First-principles data

Within r2SCAN+rVV10, CdI2-type stannic selenide is found to have a min. optical phonon freq. at Γ (imag. as negative) of 122.3 1/cm.

AsCaNaO₄ in Pnma, No. 62 (+4.5% biaxial (001) strain at constant perpendicular cell length) was studied in B3LYP, where its calculated bandgap equals 5.43 eV.

Within PBEsol, PdPt₃Si₄ in Pmc2₁, No. 26 (-1.5% [100] uniaxial strain) is found to have a DOS within ~0.4 eV of EF of 0.255 states/eV per atom, a ΔE vs. the undeformed cell of 1.512 meV/atom and a σ_uniaxial (tensile > 0) of -2.207 GPa.

HgCr₂S₄ (mercury thiochromite) in Fd-3m, No. 227 (-3% [110] uniaxial strain) was studied in PBEsol, where its calculated bandgap equals 0.00 eV. Experiment gives unstrained HgCr2S4 (spinel, Fd-3m) an optical gap of 1.4 eV (298 K).

Within PET-MAD-S 1.6 (machine-learned potential), HfN₃NbZr in I4mm, No. 107 (remark: without LO-TO splitting) is found to have an ω_max(Γ) of 555 1/cm.

Within WC, wurtzite BAs in P63mc is found to have a calculated minimum direct energy gap of 2.147 eV. When BAs (zinc blende, F-43m) is measured, the smallest direct gap is 4.12 eV (300 K, spectroscopic ellipsometry).

orthorhombic calcium manganese oxide was studied in r2SCAN (remark: not the ground state; doubtful), where its calculated bandgap equals 0.90 eV. Experiment gives it a band gap of 1.55 eV (onset of optical conductivity).

BiSbTe₃ in R3m, No. 160 (+2.25% [1-100] uniaxial strain) was studied in PBE+D3(BJ) (remark: doubtful: the gap is so narrow that the bands may be crossed or inverted), where its calculated minimum direct energy gap equals 0.033 eV.

Within PBEsol, Mn₃Pt in Pm-3m, No. 221 (remark: not the ground state) is found to have a calculated bandgap of 0.00 eV. When it is measured, the band gap is 0 eV (cubic L1_2, metallic, no gap).

Within HSE06@PBE, a two-dimensional structure of MoRe₂S₅Se (remark: doubtful) is found to have an electron affinity of 4.19 eV.

Within WC, NbO₆Pb₂Ti in P4/mmm, No. 123 is found to have a DOS within ~0.2 eV of EF of 0.239 states/eV per atom.

Within PBEsol, ordered Ni₂Hf₀.₅Zr₀.₅Si₂ in Cmmm, No. 65 is found to have a formation enthalpy of -0.87 eV per atom.

Bi2GaInSe6 in P-6m2 was studied in PBE, where its average volume per atom equals 29.7 Å3/atom.

ordered MoSe₁.₅Te₀.₅ in P3m1, No. 156 (-1% [11-20] uniaxial strain) was studied in PBE+D3(BJ), where its mean strain normal to the load axis equals 0.184 %.

L12 Ni₃Pt was studied in r2SCAN, where its DOS within ~0.2 eV of EF equals 1.230 states/eV per atom, its mean Fermi velocity ⟨vF⟩ equals 2.973 10⁵ m/s, its spin polarization near EF equals -75.58 % and its largest local spin magnetic moment μ_spin equals 0.855 μ_B.

CdGeSTe in R3m, No. 160 was studied in PET-OMat-S (machine-learned potential), where its formation enthalpy equals -0.26 eV per atom.

Within r2SCAN, α-elemental chromium is found to have an average volume per atom of 11.2 Å3/atom. As measured, it has a volume of 11.99 Å³/atom (diffraction).

Within r2SCAN+rVV10, Na3V6N11 in P4bm (at 5 GPa) is found to have a calculated minimum direct energy gap of 1.391 eV.

B₂NP in Cm, No. 8 was studied in PET-OMat-S (machine-learned potential), where its formation enthalpy equals -0.31 eV per atom.

CrPS₄ (chromium phosphorus tetrasulfide) in C2/m, No. 12 was studied in rev-vdW-DF2 (remark: doubtful), where its hole effective mass mh* harmonically averaged over directions equals 1.149 m0.

EuNd₂Pd₅Sn₅ in C2/m, No. 12 was studied in PBE+U, where its cell parameter a equals 17.68 Å, its cell length b equals 4.630 Å, its c equals 14.49 Å and its conventional unit-cell parameter β equals 99.80 deg.

Within PET-OMat-S (machine-learned potential), BaFe₂S₄ in P6₃22, No. 182 (-2% [11-20] uniaxial strain) is found to have a ΔE vs. the undeformed cell of 0.561 meV/atom and a σ_uniaxial (tensile > 0) of -0.391 GPa.

Within r2SCAN, Zn₃V₂O₈ (trizinc divanadate) in Cmce, No. 64 is found to have a net magnetic moment μ of 0.00 Bohr magnetons per atom.

Ba₂V₂O₇ (barium divanadate) in Cmcm, No. 63 was studied in r2SCAN, where its net magnetic moment μ equals 0.00 Bohr magnetons per atom.

AsNb₄P₅Ta₂ in Cm, No. 8 was studied in PBE, where its formation enthalpy equals -0.96 eV per atom.

ordered Sc₀.₈In₀.₂N in I4/m, No. 87 was studied in LAK, where its calculated minimum direct energy gap equals 2.023 eV.

Nb₂O₁₀TaV in Pm, No. 6 (-1.5% [100] uniaxial strain) was studied in PBE, where its calculated bandgap equals 1.52 eV.

Within PBE, Pb₆S₃SeTe₂ in C2/m, No. 12 ((100) biaxial strain, ε = +0.5%) is found to have an average volume per atom of 30.4 Å3/atom.

In2GaSeS3 in P3m1 was studied in PBE+D3(BJ), where its formation enthalpy equals -0.54 eV per atom.

WZrS3Se in P3m1 was studied in LDA, where its DOS within ~0.4 eV of EF equals 0.270 states/eV per atom.

ScAs (scandium monoarsenide) in Fm-3m, No. 225 (cell parameters taken from ScP) was studied in LDA (remark: without LO-TO splitting), where its ω_max(Γ) equals 301 1/cm.

Within PBEsol, ordered CsCuCl₁.₅Br₁.₅ in Cm, No. 8 is found to have a cell parameter a of 12.60 Å, a cell length b of 7.210 Å, a c of 6.177 Å, a density of 4.378 g/cm3, a nearest-neighbor distance averaged over all atoms of 2.600 Å and a conventional unit-cell parameter β of 92.16 deg.